Calculated properties

Within DFT-r2SCAN, Sn$_{2}$NiYO$_{7}$ (space group Cmme, orthorhombic) is found to have a magnetic moment of 0.09 μB per atom. Rb4Co3ZnF12 (space group Cmmm) was studied in PBE+U, where its magnetic moment equals 0.15 μB per atom. Within LDA (VWN), PdAuMn$_{2}$ (space group Pmmm, orthorhombic) is found to have a magnetic moment of 0.00 μB per atom. hausmannite (Mn$_{3}$O$_{4}$) (+2% (100) biaxial strain, out-of-plane dimension fixed) was studied in DFT-PBEsol (remark: not the ground state), where its magnetic moment equals 1.85 μB per atom. As measured, unstrained Mn3O4 (spinel, I41/amd) has a saturation moment per atom of 0.2643 μB (single crystal, magnetometry).